First-principles data

[r2SCAN+rVV10] SnZnSbP(011) surface (space group I2₁2₁2₁): E_surf = 0.8 J m-2
[r2SCAN+U] CaV₂O₉P₂ (space group Pnma) (remark: the magnetic order is undecided): magnetization M = 0.3 Bohr magnetons per atom
[r²SCAN] Li3V2Sb4 (space group P63/mmc): shear modulus = 44 GPa, modulus of elasticity = 107 GPa
[r²SCAN] Sc₄Sr₃O₉ (space group R3): shear modulus = 63 GPa, modulus of elasticity = 163 GPa
[r2SCAN+rVV10] CdAgTlTe₃ (space group Cm): calculated energy gap = 0.0 eV
[HSE06] iron monoxide (space group C2/m): volume = 10 Å³/atom [experiment: FeO (R-3m): volume 10.07 Å³/atom (8 K, diffraction)]
[r2SCANh] Ca₅Si₂N₆ (space group C2/c): magnetization M = 0.0 Bohr magnetons per atom
[r²SCAN] NiCuCa₂N₂ (space group Pmmm): magnetization M = 0.0 Bohr magnetons per atom
[r²SCAN] WVC (space group P3m1): formation energy = -0.3 eV/atom
[r²SCAN] olivine-type calcium thiosilicate(201) surface: E_surf = 0.6 J m-2
[r²SCAN] Mg₃SrH₈ (space group Pm3̄m): density = 2.20 g/cm³, cohesive energy E_c = 2.33 eV/atom, electronic DOS g(E_F) = 0.057 per eV per atom
[r²SCAN] Cu2CoO4 (space group C2/m): bulk modulus K = 178 GPa